Simulation summary

With r²SCAN, we obtain for ordered Hf$_{0.5}$Zr$_{0.5}$NCl [R3m, no. 160] a calculated band gap of 2.27 eV.
Calculations on KSbTe$_{2}$ [R-3m, no. 166] with HSE yield a calculated band gap of 1.21 eV.
Calculations on La4Si2PO8Cl [P21] with r²SCAN+rVV10 yield a calculated band gap of 2.29 eV.
With r²SCAN, we obtain for Ba$_{18}$BiMo$_{6}$O$_{54}$Y$_{11}$ [P-1, no. 2] a calculated band gap of 0.55 eV.
Calculations on Ag$_{2}$CaO$_{4}$ [C2/c, no. 15] with HSE yield a calculated band gap of 2.31 eV.
With HSE, we obtain for LuO$_{4}$Pu [Fddd, no. 70] a calculated band gap of 2.26 eV.
Calculations on LiNbSSe [R3m, no. 160] with HSE yield a calculated band gap of 1.10 eV.
Calculations on Al$_{2}$Ge$_{2}$O$_{7}$ [C2/c, no. 15] with r²SCAN yield a calculated band gap of 4.44 eV.
With HSE, we obtain for Tl2VO4(AsO4) [Amm2] a calculated band gap of 2.59 eV.
Calculations on 6H hexagonal perovskite BaGeO$_{3}$ with r²SCAN yield a calculated band gap of 1.48 eV.
Calculations on Ca$_{2}$O$_{4}$Ti [Fd-3m, no. 227] with r²SCAN yield a calculated band gap of 4.44 eV.
With HSE, we obtain for InO$_{8}$Pa$_{3}$ [R-3m, no. 166] a calculated band gap of 1.38 eV.
Calculations on Cs$_{6}$O$_{15}$Sc$_{8}$ [C2/m, no. 12] with HSE yield a calculated band gap of 4.23 eV.
Calculations on Cd$_{3}$Cs$_{2}$S$_{4}$ [Ibam, no. 72] with r²SCAN yield a calculated band gap of 2.53 eV.
Calculations on O$_{7}$TcY$_{3}$ [C222$_{1}$, no. 20] with HSE yield a calculated band gap of 1.96 eV.
With r²SCAN, we obtain for Al$_{2}$MgO$_{24}$Si$_{10}$ [P1, no. 1] a calculated band gap of 5.20 eV.
With HSE, we obtain for GeNa$_{2}$O$_{3}$ [Cmc2$_{1}$, no. 36] a calculated band gap of 4.92 eV.
With r²SCAN, we obtain for Au$_{3}$MnSn$_{4}$ [P3m1, no. 156] a calculated band gap of 0.00 eV.
With G0W0 with spin-orbit coupling, we obtain for InLi$_{3}$N$_{2}$ [Ia-3, no. 206] a calculated band gap of 2.55 eV.
With r²SCAN+rVV10, we obtain for AlCuF$_{6}$K$_{2}$ [Fm-3m, no. 225] a calculated band gap of 1.67 eV.
With r²SCAN+rVV10, we obtain for Ag5Hf2F13 [P1] a calculated band gap of 1.37 eV.
Calculations on CaTe [F-43m, no. 216] with HSE yield a calculated band gap of 3.87 eV. Experiment gives CaTe (Fm-3m) an optical gap of 4.1 eV.
Calculations on C$_{2}$Sr [C2/m, no. 12] with r²SCAN yield a calculated band gap of 2.78 eV.
With r²SCAN, we obtain for Be$_{4}$Co$_{2}$Ni$_{3}$Si$_{2}$ [Immm, no. 71] a calculated band gap of 0.00 eV.
With r²SCAN+rVV10, we obtain for Ge$_{6}$SbSc$_{3}$Te$_{12}$ [C2/m, no. 12] a calculated band gap of 0.55 eV.
Calculations on Dy$_{2}$Mn$_{2}$O$_{7}$ pyrochlore with r²SCAN (remark: 4f levels left out) yield a calculated band gap of 1.78 eV.
Calculations on MnGa3Nb12O35F [P1] with r²SCAN yield a calculated band gap of 1.78 eV.
Calculations on AuGdO$_{3}$ [Pbcm, no. 57] with r²SCAN yield a calculated band gap of 2.40 eV.
With an optimally tuned hybrid with spin-orbit coupling, we obtain for Br$_{18}$Hg$_{8}$Mg$_{9}$ [P-3m1, no. 164] a calculated band gap of 3.72 eV.
With HSE, we obtain for SeTeW [R3m, no. 160] a calculated band gap of 1.32 eV.
Calculations on BaO$_{2}$Tl$_{2}$ [R-3m, no. 166] with r²SCAN+rVV10 yield a calculated band gap of 1.92 eV.
Calculations on S$_{30}$W$_{7}$ [P1, no. 1] with HSE06+D3 yield a calculated band gap of 2.38 eV.